Calculated properties

We ran GGA-PBE on PbSnTe2 in R-3m and found that its volume is 34.0 Å^3/atom.

When LaFeTi2O6 in I-42m is calculated with MACE-MPA-0 (machine-learned potential), the volume is 11.7 Å^3/atom.

We ran r²SCAN on Ti2MoCN2 in P-3m1 (+1.6% uniaxial strain along [1-100]) and found that its volume is 10.0 Å^3/atom.

When TlFeW2O8 in P2/c is calculated with PBE+U, the volume is 13.8 Å^3/atom.

We ran GGA-PBE on TaSi5C6 in P3m1 (+2% biaxial strain in the (0001) plane) and found that its volume is 11.6 Å^3/atom.

When marcasite-type RuSb2 (+2% biaxial strain in the (001) plane) is calculated with GGA-PBEsol, the volume is 21.6 Å^3/atom. Measurements on unstrained RuSb2 (Pnnm) find a volume of 21.05 Å³/atom (diffraction).

We ran rev-vdW-DF2 on Sn3SeO6 in P-1 and found that its volume is 16.4 Å^3/atom.

We ran GGA-PBEsol on 6H-SiC in P63mc (started as P63mc) and found that its volume is 10.3 Å^3/atom. Measurements on SiC (P63mc) find a volume of 10.36 Å³/atom (6-layer polytype, diffraction).

When ScAlO3 in R3c (+0.8% biaxial strain in the (0001) plane) is calculated with rigid-ion Morse (force field), the volume is 10.1 Å^3/atom. As measured, unstrained ScAlO3 (Pnma) has a volume of 9.30 Å³/atom (diffraction).

We ran r²SCAN on SnSiO4 in P21/c and found that its volume is 9.1 Å^3/atom.

We ran GGA-PBEsol on InScN2 in P3m1 (-2% uniaxial strain along [1-100]) and found that its volume is 14.7 Å^3/atom.

When Ga6P3AsSb2 in Pm is calculated with SevenNet-0 (machine-learned potential), the volume is 23.8 Å^3/atom.

We ran GGA-PBE on Ru2MoGe2Si4 in Cm and found that its volume is 14.5 Å^3/atom.

We ran GGA-PBE on WMoO6 in P4mm (at 9 GPa) and found that its volume is 13.5 Å^3/atom.

We ran r²SCAN on chalcopyrite LiInTe2 in I-42d and found that its volume is 33.3 Å^3/atom.

We ran r²SCAN on Mg3Hf2O7 in Cmc21 (+3% biaxial strain in the (001) plane) and found that its volume is 11.6 Å^3/atom.

When Ba2BiNbO6 in Pmm2 is calculated with MACE-MPA-0 (machine-learned potential), the volume is 18.2 Å^3/atom.

When Ta2VN3 in P-6m2 is calculated with PET-OMat-S (machine-learned potential), the volume is 10.2 Å^3/atom.

We ran rev-vdW-DF2 on NbWS4 in P-6m2 and found that its volume is 18.6 Å^3/atom.

We ran EAM (force field) on L11 NiCu and found that its volume is 11.3 Å^3/atom.

We ran SevenNet-0 (machine-learned potential) on Pt3NiGe2Si2 in Pm (+0.8% biaxial strain in the (010) plane) and found that its volume is 15.4 Å^3/atom.

When Ag5NiSn2 in Pmm2 (+2% uniaxial strain along [100]) is calculated with PET-OMat-S (machine-learned potential), the volume is 18.4 Å^3/atom.

When SiO2 in C2/c is calculated with MACE-MPA-0 (machine-learned potential), the volume is 15.8 Å^3/atom. When it is measured, the volume is 17.22 Å³/atom (diffraction).

We ran r²SCAN on Al5P3As2 in R3m and found that its volume is 21.4 Å^3/atom.

When Ta3Ga in Pm-3n is calculated with r²SCAN, the volume is 17.2 Å^3/atom.

We ran EDIP (force field) on BC8 Si (at 4.5 GPa) and found that its volume is 18.0 Å^3/atom. Measurements on Si (Ia-3) at ambient pressure find a volume of 18.26 Å³/atom (diffraction).

When SnPtS4 in C2/m (+2% biaxial strain in the (100) plane) is calculated with LDA, the volume is 19.7 Å^3/atom.

We ran PET-OMat-S (machine-learned potential) on Zn4S2TeSe in P-4m2 and found that its volume is 23.2 Å^3/atom.

We ran GGA-PBE on rutile (TiO2) (+1.2% uniaxial strain along [001]) and found that its volume is 10.7 Å^3/atom. As measured, unstrained TiO2 (P42/mnm) has a volume of 10.39 Å³/atom (300 K, diffraction).

We ran PET-MAD-S 1.6 (machine-learned potential) on 4H diamond (C) and found that its volume is 5.6 Å^3/atom. In experiments on C (Fd-3m), the volume is 5.67 Å³/atom (diffraction).

We ran PBE+U on RbKVF5 in C2/m and found that its volume is 17.0 Å^3/atom.

When MnFeGe2 in P21 (-1.6% uniaxial strain along [100]) is calculated with GGA-PBE, the volume is 13.0 Å^3/atom.